Within HSE06+D3, CIF3 [Cmc21] (+1.5% biaxial strain in the (010) plane) is found to have a maximum distance from C to its first-shell neighbors of 1.335 Å and an ε⊥ (normal to the (010) plane) of -0.634 %.
Within DFT-HSE06, PtS2F2 [C2/m] is found to have a theoretical band gap Eg of 0.00 eV.
Within HSEsol, Al3PAsSb [P3m1] is found to have a theoretical band gap Eg of 0.95 eV.
LuPo [Fm-3m] was studied in r²SCAN+SOC, where its volume per atom equals 30.1 A^3/atom. In experiments on it, the volume is 29.20 Å³/atom (diffraction).
Within rVV10, Al3Co3MoTa [Pmm2] is found to have a volume per atom of 13.8 A^3/atom.
Within rMS-RPBEl, CaNiSb2 [P4/nmm] is found to have an electronic density of states near the Fermi level (within about 0.2 eV) of 0.472 states/eV per atom.
Within DD-r²SCANH, C12H9NOS2 [P21/c] (at 1 GPa) is found to have a theoretical lowest direct bandgap of 4.371 eV.
Within DD-r²SCANH, GaAlCs2C4O12 [P-1] is found to have a theoretical lowest direct bandgap of 8.406 eV.